Simulation summary

Q: What does HSE12s give for NiAs-type NbS?
A: The density of states N(E) averaged over approximately E_F ± 0.2 eV is 0.531 states/eV per atom and the mean magnitude of the group velocity on the Fermi surface is 6.766 10⁵ m/s.

Task: estimate the PET-OMAD-S (machine-learned potential) result for Ba3Ge2Si2 (Immm) (+0.75% biaxial strain in the (001) plane).
Answer: mean atomic volume 29 Å3/atom

Q: What does DFT (PBEsol) give for AlPt2 (Pmma) (ε_biax = +1.5% in the (001) plane)?
A: The density of states N(E) averaged over approximately E_F ± 0.4 eV is 0.262 states/eV per atom, the energy relative to the unstrained structure is 7.884 meV atom⁻¹ and the direction-averaged in-plane stress σ_ip (positive for tension) is 5.699 GPa.

Task: estimate the DFT (r2SCAN) result for MoV2C2 (Cmc2_1).
Answer: density of states N(E) averaged over approximately E_F ± 0.2 eV 0.543 states/eV per atom

Q: What does HSE06+D3 give for S (P3_221) (+0.5% axial strain in the [0001] direction)?
A: The mean atomic volume is 27 Å3/atom.
In the lab, unstrained S (Fddd) shows a volume of 25.76 Å³/atom (298 K, diffraction).

Task: estimate the hybrid DFT (HSE06) result for Rb3NbSeTe3 (R3m).
Answer: formation energy per atom -1.0 eV/atom

Q: What does DD-PBE0 give for YbTlS2 (P6_3/mmc) (in the CsYbS2 lattice) (remark: 4f levels left out)?
A: The calculated bandgap energy is 1.8 eV.

Task: estimate the HSE06+D3 result for SO2 (Aea2) (+1.6% strain along the [100] axis, no transverse cell relaxation).
Answer: average distance from each atom to its closest neighbor 1.423 Å, minimum first-shell distance around O 1.423 Å and distance from O to its farthest first-shell neighbor 1.423 Å

Q: What does LAK give for AlGaRh2Zr2 (P-6m2) (remark: doubtful: it includes the strain energy of another functional's geometry)?
A: The formation energy per atom is -0.8 eV/atom.

Q: What does hybrid DFT (HSE06) give for MoMnFeGa (F-43m)?
A: The density of states N(E) averaged over approximately E_F ± 0.2 eV is 0.043 states/eV per atom.

Q: What does DFT (r2SCAN) give for Pd2CuSn (Pmmm) (at 4 GPa)?
A: The theoretical density is 10.91 g/cc, the average distance from each atom to its closest neighbor is 2.722 Å and the shortest Pd nearest-neighbor distance is 2.650 Å.
Experiment gives Pd2CuSn (cabriite, Pmmm) at ambient pressure a density of 10.73 g/cm³ (X-ray density).

Task: estimate the DFT (PBEsol) result for Co2GdGe2 (I4/mmm) (remark: not the ground state).
Answer: mean atomic volume 15 Å3/atom

Task: estimate the PBEsol+D3(BJ) result for α-B2O3 (P3121) (started as P3121).
Answer: calculated bandgap energy 6.4 eV
As measured, it has a band gap of 9.0 eV (α, hexagonal).

Q: What does HISS give for Ag2Mn3Ir (Pm)?
A: The calculated bandgap energy is 0.0 eV.

Q: What does DFT (PBEsol) give for BN (R3m)?
A: The harmonic mean of the directional hole effective masses is 0.695 mₑ.

Task: estimate the DFT (r2SCAN) result for IrMn7 (Fm-3m) (-1% uniaxial strain along [001]) (remark: doubtful).
Answer: mean atomic volume 15 Å3/atom

Task: estimate the DFT (r2SCAN) result for CuNaBrI (P3m1) (remark: without LO-TO splitting).
Answer: top zone-centre optical mode 189 1/cm

Task: estimate the DFT (r2SCAN) result for Ti3AuIn2 (P4/mmm) (+3% biaxial strain in the (001) plane).
Answer: a-axis lattice constant 3.069 Å, c 11.92 Å, theoretical density 8.431 g/cc, average distance from each atom to its closest neighbor 2.917 Å, minimum first-shell distance around In 2.997 Å and distance from In to its farthest first-shell neighbor 3.069 Å

Q: What does DFT (PBEsol) give for GaRhLi2 (F-43m) (ε_biax = -1.2% in the (001) plane)?
A: The frequency of the lowest Γ-point optical mode (negative values denote imaginary frequencies) is 182.0 1/cm.

Task: estimate the r2SCAN+D3(BJ) result for In2MgS4 (R-3m).
Answer: mean atomic volume 24 Å3/atom
In experiments on In2MgS4 (Fd-3m), the volume is 21.80 Å³/atom (diffraction).

Task: estimate the DFT (PBEsol) result for VInBaF6 (P312).
Answer: mean atomic volume 19 Å3/atom

Q: What does BEEF-vdW give for PdV2Ta6 (Immm) (+1% axial strain in the [010] direction)?
A: The mean atomic volume is 17 Å3/atom.

Task: estimate the PET-OMat-S (machine-learned potential) result for Cr2TiW2N5 (P-6m2) (P-6m2 order with 10% unlike pairs).
Answer: mean atomic volume 10 Å3/atom

Q: What does DFT-LDA give for Sc8Te3Se (Amm2)?
A: The calculated bandgap energy is 0.0 eV.

Task: estimate the DFT-LDA result for Ge3S2Te4 (P3m1) (ε_biax = +0.5% in the (0001) plane).
Answer: density of states N(E) averaged over approximately E_F ± 0.2 eV 0.666 states/eV per atom

Q: What does rVV10 give for 2H-TaSe2 (P63/mmc) (+2.4% uniaxial strain along [1-100], other dimensions held)?
A: The density of states N(E) averaged over approximately E_F ± 0.2 eV is 0.883 states/eV per atom, the energy relative to the unstrained structure is 5.757 meV atom⁻¹ and the applied uniaxial stress (σ > 0 for tension) is 3.286 GPa.

Task: estimate the DFT (PBEsol) result for GaAlSc2N4 (Pm).
Answer: a-axis lattice constant 5.940 Å, unit-cell edge length b 3.341 Å, c 9.953 Å, theoretical density 4.080 g/cc, average distance from each atom to its closest neighbor 1.953 Å and lattice angle β of the conventional cell 90.02 degrees

Task: estimate the HISS result for Mo2Ti5 (I4/mmm).
Answer: calculated bandgap energy 0.0 eV

Task: estimate the rVV10 result for C5FeS5 (C2/c).
Answer: formation energy per atom 0.5 eV/atom

Task: estimate the DFT (PBEsol) result for SnCuLa3Se7 (P6_3) (+2% (0001) biaxial strain, out-of-plane dimension fixed).
Answer: energy relative to the unstrained structure 7.576 meV atom⁻¹ and direction-averaged in-plane stress σ_ip (positive for tension) 2.345 GPa

Q: What does hybrid DFT (HSE06) give for Pt (Im-3m)?
A: The density of states N(E) averaged over approximately E_F ± 0.2 eV is 0.726 states/eV per atom and the mean magnitude of the group velocity on the Fermi surface is 9.081 10⁵ m/s.

Task: estimate the hybrid DFT (HSE06) result for In2CS (I-42d).
Answer: calculated bandgap energy 1.5 eV